HSE06 hybrid DFT predicts that monoclinic Co3 Fe1 Mn1 Ni2 Pt1 [P2/m, no. 10] has a calculated band gap of 0.0 eV.

vdW-DF-C09 predicts that orthorhombic Mg2LaPt2 intermetallic [Fmmm, no. 69] has a calculated band gap of 0.0 eV.

HSE12s gives the (001) face of monoclinic Pd6Au5Ag intermetallic [P2/m, no. 10] (20.6 Å thick layer) a calculated band gap of 0.0 eV.

PBEsol+DMFT predicts that MoGeO4 [I41md] has a calculated band gap of 0.0 eV.

HSE06 hybrid DFT predicts that the (001) surface of NaReF6 [Fm-3m] (12.6 Å film) (remark: doubtful) has a calculated band gap of 1.2 eV.

HSE06 hybrid DFT predicts that trigonal niobium molybdenum nitride (NbMoN2) [P-31m, no. 162] has a calculated band gap of 0.0 eV.

As measured, bulk Sr2TiO3F2 (P4/nmm) has a band gap of 3.36 eV (powder, 295 K, diffuse reflectance). BEEF-vdW predicts that the (100) surface of Sr2TiO3F2 [P4/nmm] (3.8 Å film) has a calculated band gap of 3.8 eV.

r2SCAN+SOC predicts that the (101) face of tetragonal VWSn intermetallic [I4/mmm, no. 139] (9.4 Å thick layer) has a calculated band gap of 0.0 eV.